When rhombohedral LiCo3CrS5 (space group R-3m, rhombohedral) is calculated with r2SCAN, the heat of formation is -0.79 eV per atom.
We ran r2SCAN+rVV10 on tetragonal KNa4BaSb3 (space group P4/mmm, tetragonal) and found that its heat of formation is -0.68 eV per atom.
We ran r2SCAN+rVV10 on monoclinic Nd2MgMo2O10 (space group P2_1/c, monoclinic) and found that its heat of formation is -2.77 eV per atom.
We ran r2SCAN on LiGdPd2S4 (space group P42/mmc) and found that its heat of formation is -1.21 eV per atom.
When rhombohedral Co2Ni (space group R-3m, rhombohedral) is calculated with r2SCAN, the heat of formation is -0.01 eV per atom.
We ran r2SCAN on Na4CaMo2S6 (space group C2/m) and found that its heat of formation is -1.24 eV per atom.
We ran r2SCAN on cubic LaPd2In (space group Fm-3m, cubic) and found that its heat of formation is -0.75 eV per atom.
We ran PBE on bcc Fe (space group Im-3m) and found that its heat of formation is 0.00 eV per atom.
We ran r2SCAN on EuIrAl3 (space group I4mm) and found that its heat of formation is -0.64 eV per atom.
When tetragonal CaAl2S4 (space group I-4, tetragonal) is calculated with HSE06, the heat of formation is -1.53 eV per atom.
We ran r2SCAN+U on monoclinic RbCuFeF7 (space group C2, monoclinic) and found that its heat of formation is -2.38 eV per atom.
When monoclinic Ra2BiTaO6 (space group Cm, monoclinic) is calculated with HSE06, the heat of formation is -2.48 eV per atom.
When rhombohedral IrF3 (space group R-3c, rhombohedral) (no spin) is calculated with r2SCAN, the heat of formation is -1.53 eV per atom. Experimentally, Ir2F6 (R-3c) has a formation enthalpy of -1013 kJ/mol (0 K).
When tetragonal TmMg4Tl5 (space group P4/m, tetragonal) is calculated with r2SCAN, the heat of formation is -0.12 eV per atom.
We ran r2SCAN on Zr3Al3C5 (space group R3m) and found that its heat of formation is -0.66 eV per atom.
When trigonal K3As2Br9 (space group P-3m1, trigonal) is calculated with r2SCAN+rVV10, the heat of formation is -1.13 eV per atom.